At the optB88-vdW level, the (10-10) face of Ca3Pt2In3 [#189] (12.7 Å film) (remark: doubtful) shows a DOS within ~0.2 eV of EF of 0.546 states/eV per atom.
According to HSE, the (100) face of NiZn13 [#12] (10.4 Å film) has a calculated bandgap energy of 0.0 eV.
At the r²SCAN level, YScPd [#157] shows a DOS within ~0.4 eV of EF of 1.009 states/eV per atom.
In the lab, HfSi (Pnma) shows a volume of 16.97 Å³/atom (diffraction). At the SevenNet-0 (machine-learned potential) level, HfSi [C2/c] shows an average volume per atom of 17 Å3/atom.
At the GGA-PBEsol level, the (11-20) face of CaSn2Te3 [#164] (4.5 Å film) shows an electron affinity (EA) of 3.1 eV.
At the r²SCAN level, FePtAu4 [#12] shows a heat of formation of 0.0 eV per atom.
At the GGA-PBEsol level, the (110) face of NH4At [#215] (12.3 Å film) shows a surface energy γ of 0.1 J m⁻².
According to GGA-PBEsol, a neutral Pt-on-Zr antisite (Pt_Zr) in ZrPt5As [#123] (28-atom cell) has a DOS within ~0.4 eV of EF of 0.441 states/eV per atom.